cubic Nb3Ir (space group Pm-3n) by SCAN → energy of formation -0.58 eV per atom
monoclinic Cs2NaInI4 (space group P2/m) by GGA-PBEsol (remark: without LO-TO splitting) → top optical phonon 109 cm⁻¹
tetragonal Ta4Nb3W (space group P4/mmm) by PET-OMat-S (machine-learned potential) → bulk modulus 190 GPa
tetragonal PtNiAgAl3 (space group P4mm) by LDA → density of states within about 0.4 eV of the Fermi level 0.318 states/eV per atom
Mo, +1.5% uniaxial strain along [001] by GGA-PBEsol → resistivity at 300 K 5.5 μΩ cm [experimental value: unstrained Mo (Im-3m): resistivity 5 μΩ cm (bulk)]
tetragonal GaP (space group I4mm) by PET-OMAD-S (machine-learned potential) → volume 17.7 Å³ per atom [experimental value: GaP (F-43m): volume 20.24 Å³/atom (diffraction)]
rhombohedral Cs2RbMg3H9 (space group R-3m) by GGA-PBEsol → static permittivity 8.4
MnNi2Ga (space group P4/mmm) by HSE (remark: doubtful: it relaxed to a cell whose proportions differ from the given one's by over 8%) → energy of formation -0.43 eV per atom [experimental value: MnNi2Ga (Fm-3m): formation enthalpy -119.2 kJ/mol, or -0.3089 eV/atom (298 K, direct reaction calorimetry)]
monoclinic Li2SnGeSe2S2 (space group Cm) by BEEF-vdW (remark: doubtful) → hole mass (harmonic mean over directions) 0.510 m_e
monoclinic Sr2AgAuO4 (space group C2/m), +0.5% biaxial strain in the (100) plane by GGA-PBEsol → calculated band gap 0.73 eV
monoclinic AgAuSe2 (space group C2/m) by HISS (remark: doubtful: it relaxed to a cell whose proportions differ from the given one's by over 8%) → calculated band gap 0.80 eV
triclinic ZnTlAlSe3Te (space group P1) by TASK → calculated smallest direct gap 1.376 eV
trigonal TlCu3S2 (space group P-3m1) by GGA-PBEsol → elastic constant C13 19.91 GPa, elastic constant C33 17.89 GPa, elastic constant C44 20.13 GPa, Poisson's ratio (Hill average) 0.279, longitudinal speed of sound in a polycrystal 2.574 km/s, transverse speed of sound in a polycrystal 1.425 km/s
Ti2CN (space group P-3m1) by LDA → energy of formation -1.56 eV per atom
tetragonal HfWO4 (space group I4_1md) by GGA-PBEsol → energy of formation -2.61 eV per atom
AgNi4Sn (space group F-43m), on the lattice of AgCu4Sn by GGA-PBEsol (remark: without LO-TO splitting) → top optical phonon 304 cm⁻¹